Calculated properties

crystal  space group  theory  remark  result  measured
Cd4Te3Se  No. 25  DFT (r2SCAN)  -  computed direct band gap 0.98 eV  -
MgSnAsP  Cc  hybrid DFT (HSE06)  -  computed direct band gap 1.65 eV; computed energy gap including spin-orbit interaction 1.61 eV; density 3.94 g/cm³; energy above the convex hull of competing phases 2 meV per atom  -
IO3  No. 2  hybrid DFT (HSE06)  -  computed direct band gap 3.52 eV  -
Mg2Si  Fm-3m  hybrid DFT (HSE06)  -  computed direct band gap 2.54 eV  smallest direct gap = 2.17 eV (roughly, at 77 K, by reflectivity)
BaHoAgTe3  No. 63  hybrid DFT (HSE06)  4f levels left out  computed direct band gap 1.67 eV; computed energy gap including spin-orbit interaction 1.14 eV  -
BiO2  No. 15  hybrid DFT (HSE06)  -  computed direct band gap 2.12 eV  optical gap = 2.0 eV (monoclinic, powder, UV-Vis diffuse reflectance)
Ni(NO3)2·2H2O  P21/c  r²SCAN+U+rVV10  -  computed direct band gap 3.71 eV  -
CuAlTeSe  No. 24  hybrid DFT (HSE06)  -  computed direct band gap 1.83 eV; computed energy gap including spin-orbit interaction 1.68 eV  -
Cd4ZnS5  R3m  hybrid DFT (HSE06)  -  computed direct band gap 2.23 eV; computed energy gap including spin-orbit interaction 2.20 eV  -
Si2BP  No. 24  hybrid DFT (HSE06)  -  computed direct band gap 0.84 eV  -
GeSi2S6  No. 15  hybrid DFT (HSE06)  -  computed direct band gap 2.79 eV  -
BaBiO2Cl  Cmcm  hybrid DFT (HSE06)  -  computed direct band gap 4.39 eV  band gap = 3.71 eV (powder, UV-vis diffuse reflectance)
Rb2Ti2O5  C2/m  hybrid DFT (HSE06)  -  computed direct band gap 5.27 eV; computed energy gap including spin-orbit interaction 5.26 eV; density 3.84 g/cm³; energy above the convex hull of competing phases -17 meV per atom  -
Ag3BO3  No. 167  hybrid DFT (HSE06)  -  computed direct band gap 2.36 eV; computed energy gap including spin-orbit interaction 2.22 eV  -
chalcopyrite CuGaS2  -  hybrid DFT (HSE06)  -  computed direct band gap 2.20 eV  band gap = 2.43 eV (chalcopyrite)
Ba2S3  No. 109  hybrid DFT (HSE06)  -  computed direct band gap 2.57 eV  -
AgV3O8  C2/m  hybrid DFT (HSE06)  -  computed direct band gap 1.24 eV; computed energy gap including spin-orbit interaction 1.10 eV  -
CsSmZnTe3  Cmcm  hybrid DFT (HSE06)  4f levels left out  computed direct band gap 2.11 eV; computed energy gap including spin-orbit interaction 1.88 eV  -
AgCuCdSiTe4  No. 82  hybrid DFT (HSE06)  -  computed direct band gap 1.16 eV; computed energy gap including spin-orbit interaction 0.94 eV; density 5.71 g/cm³; energy above the convex hull of competing phases 2 meV per atom  -
CdP2  No. 33  hybrid DFT (HSE06)  -  computed direct band gap 2.43 eV  CdP2 (P43212): band gap = 2.02 eV (single crystal, 293 K)
KNaSrNb6Cl18  No. 146  hybrid DFT (HSE06)  -  computed direct band gap 1.59 eV; computed energy gap including spin-orbit interaction 1.58 eV; density 3.34 g/cm³; energy above the convex hull of competing phases 9 meV per atom  -
α-ZnC2O4·2H2O  -  hybrid DFT (HSE06)  -  computed direct band gap 5.09 eV  -
3R-Lu2CCl2  -  hybrid DFT (HSE06)  -  computed direct band gap 1.85 eV  -
stannite Ag2CdGeSe4  -  hybrid DFT (HSE06)  -  computed direct band gap 0.87 eV  -